As measured, FeN (F-43m) has a volume of 9.99 Å³/atom (diffraction). When zincblende iron mononitride is calculated with r2SCAN, the average volume per atom is 9.3 Å³ per atom.
We ran BLYP on hexagonal SrNi2Zn3 (space group P6/mmm, No. 191) and found that its average volume per atom is 18.1 Å³ per atom.
When Pt3S3TeSe2 (space group Cm) is calculated with r2SCAN+D3(BJ), the average volume per atom is 20.9 Å³ per atom.
We ran PBEsol on W2RuIr (space group C2/m) and found that its average volume per atom is 14.7 Å³ per atom.
We ran PBEsol on tetragonal AuAsO4 (space group I-4, No. 82) and found that its average volume per atom is 13.6 Å³ per atom.
We ran PBEsol on trigonal CsLiSnCl6 (space group P312, No. 149) and found that its average volume per atom is 31.4 Å³ per atom.
We ran HSE06 on cubic Fr3FeF6 (space group Fm-3m, No. 225) and found that its average volume per atom is 22.8 Å³ per atom.
We ran PBEsol on tetragonal BaSrYTaO6 (space group I-4, No. 82) and found that its average volume per atom is 14.4 Å³ per atom.
We ran SevenNet-l3i5 (machine-learned potential) on tetragonal MoCr3Rh4 (space group I4/mmm, No. 139) (remark: not the ground state) and found that its average volume per atom is 13.6 Å³ per atom.
We ran SevenNet-l3i5 (machine-learned potential) on orthorhombic TaNbGe (space group Pnma, No. 62) and found that its average volume per atom is 17.4 Å³ per atom.
In experiments on CaWO4 (I41/a), the volume is 13.04 Å³/atom (298 K, diffraction). We ran SOGGA on scheelite calcium tungsten oxide and found that its average volume per atom is 12.8 Å³ per atom.
We ran MACE-MPA-0 (machine-learned potential) on tetragonal CuIn2Te4 (space group P-42m, No. 111) (remark: doubtful: it relaxed to a cell whose proportions differ from the given one's by over 8%) and found that its average volume per atom is 33.9 Å³ per atom.
We ran r2SCAN on monoclinic Ta2Hf2C3 (space group C2/m, No. 12) and found that its average volume per atom is 13.2 Å³ per atom.
We ran SevenNet-l3i5+D3(BJ) (machine-learned potential) on orthorhombic InScO2 (space group Ima2, No. 46) and found that its average volume per atom is 16.9 Å³ per atom.
We ran GFN1-xTB (tight binding) on B3AlNAsP2 (space group Pm) and found that its average volume per atom is 12.4 Å³ per atom.
We ran PBEsol on Co6Zn2CdSi3 (space group Cmmm) (remark: doubtful: it relaxed to a cell whose proportions differ from the given one's by over 8%) and found that its average volume per atom is 11.3 Å³ per atom.
We ran MACE-MPA-0 (machine-learned potential) on orthorhombic TaNbNi (space group Fddd, No. 70) and found that its average volume per atom is 16.0 Å³ per atom.
We ran r2SCAN on tetragonal Mg2SnSiP4 (space group I-4, No. 82) and found that its average volume per atom is 22.9 Å³ per atom.
When monoclinic LaTaN2O (space group P21/m, No. 11) is calculated with r2SCAN+D3(BJ)-ATM, the average volume per atom is 17.4 Å³ per atom.
Experimentally, Cs2P3 (Fmmm) has a volume of 35.29 Å³/atom (diffraction). When Cs2P3 (space group Fmmm) is calculated with PBEsol+D3(BJ), the average volume per atom is 32.3 Å³ per atom.
We ran PBEsol on orthorhombic Pb4Si4Ge5C3 (space group Imm2, No. 44) and found that its average volume per atom is 21.1 Å³ per atom.
We ran PBEsol on trigonal Mn6Fe3CoGe6 (space group P312, No. 149) and found that its average volume per atom is 12.6 Å³ per atom.
We ran PET-OMat-S (machine-learned potential) on orthorhombic Mg4La2NdAg4 (space group Immm, No. 71) and found that its average volume per atom is 25.0 Å³ per atom.
When GdYPd6In (space group P3m1) is calculated with r2SCAN, the average volume per atom is 18.9 Å³ per atom.